PET-OMat-S (machine-learned potential) run on pyrite-type CdS2 [Pa-3, no. 205] finished: mean atomic volume = 21.9 A^3/atom
DFT (PBE) run on TiNbSi2 [P4/mmm, no. 123] finished: DOS near EF (about ±0.2 eV) = 0.634 states/eV per atom, average Fermi velocity = 3.746 10⁵ m/s, isotropic shear modulus μ (Hill approximation) = 43.22 GPa, polycrystalline Young's modulus (Hill) = 117.0 GPa, stiffness matrix element C11 = 192.2 GPa, stiffness matrix element C12 = 160.2 GPa
DFT (PBE) run on LaScBiAlO6 [R3, no. 146], -1.2% uniaxial deformation along [1-100] finished: strain energy per atom = 1.179 meV per atom, uniaxial tensile stress (negative in compression) = -2.204 GPa
rSCAN run on GaAlAsSb [P3m1, no. 156], ε_biax = -1.5% in the (0001) plane finished: mean atomic volume = 25.4 A^3/atom
rigid-ion Morse (force field) run on MgCoO2 [P3m1, no. 156] (remark: not the ground state) finished: lowest zone-centre optic mode frequency (negative when imaginary) = 49.79 cm-1
WC run on RuWO5 [Amm2, no. 38] (remark: doubtful: it includes the strain energy of another functional's geometry) finished: formation energy from the elements = -1.64 eV atom⁻¹
r2SCAN+rVV10 run on MoCrO6 [Pm, no. 6] finished: electron effective mass m* = 5.09 m₀
DFT (PBE) run on PbV3Ge4 [Amm2, no. 38] finished: formation energy from the elements = 0.29 eV atom⁻¹
DFT (PBEsol) run on FeCo2Ni [P4/mmm], +1% biaxial strain in the (100) plane finished: net magnetic moment μ = 1.59 μB/atom
HSE06 hybrid DFT run on TaNbS4, sheet (remark: doubtful: this k-mesh is coarse for a metal) finished: workfunction = 6.15 eV
r2SCAN+rVV10 run on WMoS2Se2 [P-6m2, no. 187], ε_biax = -1.5% in the (0001) plane finished: strain energy per atom = 7.562 meV per atom, average of the two in-plane principal stresses (tension taken as positive) = -4.207 GPa
PET-OMat-S+D3(BJ) (machine-learned potential) run on SnHfS4 [P3m1] finished: mean atomic volume = 22.2 A^3/atom
GFN1-xTB (tight binding) run on ordered Sn0.25Si0.75 [P3m1, no. 156] finished: mean atomic volume = 24.1 A^3/atom
DFT (PBE) run on CaMnPb [Imm2, no. 44] finished: largest single-site spin moment (m_max) = 3.810 μB
r2SCAN meta-GGA run on 15R-zinc sulphide (remark: without LO-TO splitting) finished: maximum zone-center phonon frequency (no LO-TO splitting) = 341 cm-1; vs lab value: ZnS (F-43m): highest zone-centre phonon 277.5 cm⁻¹ (16 K, Raman scattering)
r2SCAN meta-GGA run on SnO (stannous oxide), 2D sheet finished: lowest zone-centre optic mode frequency (negative when imaginary) = 112.8 cm-1